tetragonal Al1 Co8 (I4/mmm, No. 139) was studied in GGA-PBEsol, where its electronic DOS in a window of about ±0.2 eV centered on the Fermi energy equals 0.992 states/eV per atom, its spin polarization P close to the Fermi level equals -57.96 % and its maximum site-projected spin moment equals 1.497 μ_B. Within PET-OMat-S (machine-learned potential), a neutral Si vacancy in monoclinic Ba2SiS4 (barium orthothiosilicate) (P21/m, No. 11) (28-atom host supercell, chemical potentials taken from the elemental phases) is found to have a formation energy of 4.4 eV. hexagonal Ga3 Mg2 Pd1 (P63/mmc, No. 194) was studied in HSE06 hybrid DFT, where its electronic DOS in a window of about ±0.4 eV centered on the Fermi energy equals 0.228 states/eV per atom. Within HSE06+D3(BJ), Mo2VReS8 (Imm2) is found to have a calculated band-gap energy of 1.0 eV. BaMoWO6 (P312) was studied in DFT-LDA, where its electronic DOS in a window of about ±0.4 eV centered on the Fermi energy equals 0.453 states/eV per atom, its spin polarization P close to the Fermi level equals 55.37 % and its maximum site-projected spin moment equals 0.873 μ_B. Within r²SCAN+SOC, the (110) surface plane of cubic Au1 In1 Sn1 (F-43m, No. 216) (t_film = 4.7 Å) (remark: doubtful: it includes the strain energy of another functional's geometry) is found to have a surface energy γ of 0.6 J m⁻². Within r2SCAN meta-GGA, neutral interstitial Ar in trigonal Li1 Rh1 Se2 (P-3m1, No. 164) (36-atom host supercell, chemical potentials taken from the elemental phases) is found to have a formation energy of 4.7 eV. monoclinic Ba4 Bi2 O1 (P21/m, No. 11) was studied in DD-PBE0, where its calculated max. energy gap near EF equals 1.011 eV and its calculated electronic gap between occupied and empty levels equals 1.011 eV. tetragonal As1 Cu1 Ga2 Te2 (I-4m2, No. 119) was studied in MS0 (remark: doubtful: it includes the strain energy of another functional's geometry), where its formation energy from the elements equals -0.3 eV atom⁻¹. The (100) surface plane of tetragonal F1 Se2 Sr1 Y1 (P4/nmm, No. 129) (t_film = 4.1 Å) was studied in r2SCAN meta-GGA, where its ionisation energy equals 5.4 eV. Within HSE06 hybrid DFT, monoclinic Cd2 Mg3 S6 Zn1 (Pm, No. 6) (remark: doubtful: it includes the strain energy of another functional's geometry) is found to have an energy of mixing ΔE_mix (reference states: CdZn2S3 and CdMg2S3, both in space group R3m) of 2.522 meV atom⁻¹. cubic Ba2 O6 Ru1 Sc1 (Fm-3m, No. 225) was studied in optPBE-vdW (remark: not the ground state), where its electronic DOS in a window of about ±0.4 eV centered on the Fermi energy equals 0.271 states/eV per atom, its spin polarization P close to the Fermi level equals 43.33 % and its maximum site-projected spin moment equals 1.777 μ_B. When it is measured, the ordered moment is 2.04 μB (for Ru, 3 K, neutron powder diffraction). Within DSH, a neutral Cs vacancy in CsLaSTe (R3m) (28-atom cell) is found to have a calculated max. energy gap near EF of 2.285 eV and a maximum site-projected spin moment of 0.125 μ_B. Cl substituting for Te (next to 1 Pt and 2 V) in a sheet of PtV2Te6 (1 in 18) was studied in r2SCAN meta-GGA (remark: doubtful), where its WF equals 5.1 eV. The (001) surface plane of monoclinic Ag2 Au5 (C2/c, No. 15) (t_film = 11.2 Å) was studied in GGA-PBEsol, where its surface energy γ equals 1.2 J m⁻². The (100) surface plane of orthorhombic Pd1 Rb2 S1 Se1 (Cmc21, No. 36) (t_film = 3.7 Å) was studied in HSE06 hybrid DFT, where its ionisation energy equals 3.3 eV.